Formula, Symmetry, Theory, Result, experiment
IrO4V, "Cc, no. 9", DFT-r2SCAN, net spin moment 0.00 Bohr magnetons per atom, -
ordered SnSe0.5S0.5, "P2_1/m, no. 11", r2SCAN+rVV10, formation energy per atom -0.50 eV/atom, -
ZnBe3Se4, I-42m, r2SCANh, atomic volume 18.4 Å^3/atom, -
FeNiTe2, "P-3m1, no. 164", DFT-r2SCAN, formation energy per atom 0.00 eV/atom, -
AlB2Cr2, "Pmmn, no. 59", DFT-PBE, calculated band gap 0.00 eV, -
Ir3TeBr7, Cm, G0W0 with spin-orbit coupling, calculated band gap 2.19 eV, -
BiLaOSe2, "R-3m, no. 166", DFT-HSE06, calculated minimum direct energy gap 1.69 eV, -
potassium hexafluorophosphate, "I4/m, no. 87", r2SCAN0, net spin moment 0.00 Bohr magnetons per atom, -
Ba2CeO6Ta, "Fm-3m, no. 225", DFT-r2SCAN, net spin moment 0.10 Bohr magnetons per atom, -
CsLi5S3, "P4/mmm, no. 123", DFT-r2SCAN, net spin moment 0.00 Bohr magnetons per atom, -
Ba3Fe4O12W, "P312, no. 149", r2SCAN+U, formation energy per atom -2.27 eV/atom, -
Li2MgMn3O8, R-3m, DFT-r2SCAN, net spin moment 0.00 Bohr magnetons per atom, "Li2MgMn3O8 (P4332): net moment 0.643 μB/atom (roughly, at 1.8 K, by magnetisation measurements, on a polycrystal)"